DFT results

CuSn<sub>2</sub> (Pnma, no. 62), (001) facet, 5.9 Å thick by SG4 (remark: doubtful: it includes the strain energy of another functional's geometry) -> surface energy σ 0.51 J/m^2
Cd<sub>4</sub>Mg<sub>3</sub>O<sub>8</sub>Zn (Pmm2, no. 25) by GGA-PBEsol -> Hill shear modulus 64.00 GPa, isotropic Young's modulus in the Voigt–Reuss–Hill (VRH) scheme 168.2 GPa, VRH Poisson's ratio 0.314
AsCaPt (Pmc2<sub>1</sub>, no. 26), (110) facet, 7.8 Å thick by vdW-DF2 -> valence band maximum below the vacuum level 3.54 eV
ZrCoCu2 (Fmmm) by SevenNet-l3i5 (machine-learned potential) -> bulk elastic modulus 150 GPa
In<sub>4</sub>P<sub>4</sub>SZn (R3m, no. 160) by GGA-PBEsol -> cell volume per atom 24.3 Å3/atom
AlCu<sub>2</sub>Pt (F-43m, no. 216), (110) facet, 4.2 Å thick by r²SCAN -> ⟨d<sub>NN</sub>⟩ 2.520 Å, film thickness measured between the outermost atomic centers 2.462 Å, smallest interatomic separation 2.505 Å
GaGeY (P3m1, no. 156), (11-20) facet, 8.2 Å thick by DFT-LDA -> average DOS within approximately ±0.2 eV of the Fermi level 0.453 states/eV per atom
scheelite-type lutetium vanadate (I4<sub>1</sub>/a, no. 88), (101) facet, 4.5 Å thick by r²SCAN -> calculated min. direct gap 3.973 eV; vs measured: bulk LuVO4 (I41/amd): band gap 3.79 eV (normal-incidence reflectance maximum)
CaNi2SiAs (I4mm) by r²SCAN -> average DOS within approximately ±0.2 eV of the Fermi level 0.603 states/eV per atom
Mg2PN3 (Cmc21), Ga substituting for P, 1 in 6 by HISS -> calculated widest band gap in the vicinity of the Fermi level 3.252 eV, total magnetic moment per cell 2 Bohr magnetons, largest local spin magnetic moment μ<sub>spin</sub> 0.630 Bohr magnetons; vs measured: undoped Mg2PN3 (Cmc21): band gap 5.3 eV (powder, N K-edge X-ray emission and absorption spectroscopy)
Pt<sub>5</sub>Sc<sub>2</sub>Zn (Pbam, no. 55), (100) facet, 8.3 Å thick by HSEsol -> average DOS within approximately ±0.2 eV of the Fermi level 0.272 states/eV per atom
molybdenum hemicarbide (P-31m, no. 162), carbon-site germanium (site 2 of 2), 1/9 substitution by r2SCAN+SOC -> average DOS within approximately ±0.4 eV of the Fermi level 0.636 states/eV per atom
CoNb<sub>2</sub>Ni<sub>3</sub> (P6<sub>3</sub>/mmc, no. 194), cobalt-site ruthenium, 1/6 substitution by r2SCAN+rVV10 -> average DOS within approximately ±0.4 eV of the Fermi level 1.203 states/eV per atom, DOS spin polarization near E<sub>F</sub> 1.38 %, largest local spin magnetic moment μ<sub>spin</sub> 1.640 Bohr magnetons
TaNb3S8 (R-3m) by DFT-LDA -> average DOS within approximately ±0.4 eV of the Fermi level 0.516 states/eV per atom
As<sub>3</sub>In<sub>8</sub>Sb<sub>5</sub> (Cm, no. 8) by N12 -> cell volume per atom 32.3 Å3/atom
CrIr2Pd (R-3m), (11-20) surface, 13.4 Å film by rMS-RPBEl (remark: doubtful: it includes the strain energy of another functional's geometry) -> surface energy σ 2.70 J/m^2
AlGaLa (P6<sub>3</sub>/mmc, no. 194), gallium-site lead, 1/8 substitution by GGA-PBEsol -> energy of substitution 0.41 eV
Be<sub>2</sub>Hf (P6/mmm, no. 191), (11-20) facet, 7.5 Å thick by r2SCAN+SOC -> workfunction 4.39 eV
La4N2O3 (C2/m) by HSE -> calculated widest band gap in the vicinity of the Fermi level 2.688 eV, calculated energy separation between the highest filled and lowest empty states 2.688 eV
CdS<sub>3</sub>Zn<sub>2</sub> (P6<sub>3</sub>mc, no. 186), zinc-site aluminum (site 2 of 2), 1/16 substitution by vdW-DF2 (remark: doubtful) -> total magnetic moment per cell 0.004 Bohr magnetons, largest local spin magnetic moment μ<sub>spin</sub> 0.000 Bohr magnetons
barium manganese niobate (P-3m1, no. 164) by GGA-PBEsol -> largest local spin magnetic moment μ<sub>spin</sub> 4.169 Bohr magnetons; vs measured: ordered moment 4.91 μB (for Mn, 1.5 K, neutron powder diffraction)
monoclinic HCuTlSeO5 (P21/m, No. 11) by BEEF-vdW (remark: not the ground state) -> calculated widest band gap in the vicinity of the Fermi level 1.000 eV, calculated energy separation between the highest filled and lowest empty states 0.501 eV
AcSe<sub>2</sub>Tl (R-3m, no. 166) by PET-MAD-S 1.6 (machine-learned potential) -> ΔH<sub>f</sub> -1.61 eV atom⁻¹
Au<sub>2</sub>CaIn (Fm-3m, no. 225), gold-site mercury, 1/16 substitution by optB88-vdW (remark: doubtful: it includes the strain energy of another functional's geometry) -> energy of substitution 0.47 eV